Simulation summary

Crystal; Symmetry; Case; measured; Method; Theoretical band gap [eV]
orthorhombic chromium monoboride (CrB); Pnma, no. 62; -; CrB (orthorhombic, Bf type, Cmcm): band gap 0 eV (metallic, no gap); HSE06; 0.00
monoclinic Cu2GaS3; Cm, no. 8; -; -; HSE06; 0.00
wurtzite ZnTe; P63mc; +3.38% shear strain between [0001] and [1-100]; ZnTe (P63mc): band gap 2.3 eV (nanostructure, micro-photoluminescence of single nanowires at room temperature); GGA-PBEsol; 1.23
rhombohedral As7B2Ga2In3; R3m, no. 160; constrained to the In3Ga2B2P7 lattice; -; N12; 0.00